* GeSi3C6 in R3m: rev-vdW-DF2 electronic DOS in a window of about ±0.2 eV centered on the Fermi energy 0.170 states/eV per atom
* ordered Si$_{0.5}$Ge$_{0.5}$ in #164, +1.6% biaxial strain parallel to (11-20): BLYP V/N 24.1 Å³/atom
* PtZnGd$_2$O$_6$ in #14: PBE+U largest local magnetic moment (spin contribution) 6.840 μB
* LiNbO3-type TaLiO$_3$, +2.4% biaxial (0001) strain at constant perpendicular cell length: PBEsol strain-induced change in total energy 9.794 meV per atom, mean in-plane normal stress in the tension-positive convention 5.801 GPa
* tetragonal SnO, +1.6% biaxial strain parallel to (001): PBE+D3(BJ) strain-induced change in total energy 4.099 meV per atom, mean in-plane normal stress in the tension-positive convention 2.492 GPa
* NbCrC in #10: PET-OMat-S (machine-learned potential) K$_0$ 224 GPa
* CuAsSe2 in R3m: AM05 formation energy per atom 0.05 eV/atom [measured: CuAsSe2 (phase not stated): formation enthalpy = -73.8 kJ/mol, or -0.191 eV/atom (298 K, EMF)]
* Zn2HfSnO6 in R3: MACE-MPA-0 (machine-learned potential) lowest zone-center optical phonon frequency (negative if imaginary) 37.55 cm^-1
* NiCo$_3$Fe$_4$ in #65: PBEsol total magnetic moment per atom 2.09 μB/atom
* Pb$_2$SbPO$_6$ in #225, cell parameters taken from Ba$_2$SbPO$_6$: optB86b-vdW calculated bandgap 1.92 eV
* MoP in P-6m2, -1.5% biaxial strain in the (0001) plane: PBEsol calculated bandgap 0.00 eV [measured: unstrained MoP (P-6m2): band gap = 0 eV (a metal, no gap)]
* CoSi in #225: LDA formation energy per atom 0.09 eV/atom [measured: CoSi (P213): formation enthalpy = -100 kJ/mol (298 K)]